Calculated properties

LiNO5Zr3 (P3m1, No. 156) by DFT-HSE06 => computed band gap 4.27 eV
IInO (Pmmn, No. 59) by DFT-r2SCAN => volume 25.1 Å³/atom
Li2GeF6 (P-31m) by DFT-r2SCAN => volume 9.6 Å³/atom [measured: Li2GeF6 (P321): volume = 10.48 Å³/atom (diffraction)]
C6GaSiSr2 (P-6m2, No. 187) by DFT-PBEsol => volume 14.9 Å³/atom